Calculations on germanium substituting for vanadium in A15 V₃Co (1 in every 24 substituted) with DFT-PBEsol yield a substitution energy E_sub of -0.31 eV.
With MACE-MPA-0 (machine-learned potential), we obtain for RuCo₂Ni₂RhAl₆ (space group Pmm2) a K0 of 184 GPa.
With DFT (LDA), we obtain for the (101) face of Ti₅Ru₄Zn intermetallic (space group P4/mmm) (film thickness 9.0 Å) (remark: doubtful: it includes the strain energy of another functional's geometry) a surface energy γ of 3.27 J/m2.
With DFT-PBEsol, we obtain for CsRbH₂Cl₄ (space group I422) a K0 of 14 GPa.
Calculations on Mn substituting for Li (site 1 of 2) in Li2PbF6 (space group R3) (1 in 8) with DFT-r2SCAN yield a calculated largest energy gap near the Fermi level of 2.014 eV and a calculated highest occupied to lowest unoccupied eigenvalue gap of 0.000 eV.
With SG4, we obtain for AlB2-type NbB₂ a mean density of states in a window of roughly ±0.4 eV centred on EF of 0.332 states/eV per atom.
With BEEF-vdW, we obtain for neutral antisite nitrogen on the carbon sublattice (site 2 of 2) in Hf₅C₄N (space group C2/m) (vs. pure elements, 30 atoms/cell) (remark: doubtful: it includes the strain energy of another functional's geometry) a ΔEf of -1.57 eV.
Calculations on neutral antisite germanium on the zinc sublattice (5-fold site) in Sr₂Zn₃SnGe₄ (strontium zinc tin germanide) (space group P4̄m2) (vs. pure elements, 30 atoms/cell) with MACE-MPA-0 (machine-learned potential) yield a ΔEf of 0.45 eV.
With DFT-PBEsol, we obtain for the (010) face of Pb₂SeTe (space group C2/m) (film thickness 17.8 Å) an ionization potential (IP) of 4.73 eV.
With r2SCAN+D3(BJ), we obtain for bismuth substituting for selenium (site 2 of 3) in WMo₂S₃Se₃ (space group P3m1) (1 in every 12 substituted) a lattice constant a of 3.233 angstrom, a unit cell dimension c of 19.31 angstrom, a mean distance between the dopant and its 3 nearest neighbours of 2.855 angstrom and a relative change in volume per atom of 1.470 %.
Calculations on InAlCl6 (space group C2) with PBEsol+D3 (remark: doubtful: it includes the strain energy of another functional's geometry) yield an enthalpy of formation of -1.55 eV per atom.
As measured, bulk ZrTiO4 (alloy, Pbcn) has a band gap of 3.65 eV (diffuse reflectance at room temperature). With DFT-HSE06, we obtain for the (001) face of ZrTiO₄ (zirconium titanium oxide) (space group C2/m) (film thickness 7.2 Å) a calculated bandgap of 4.48 eV.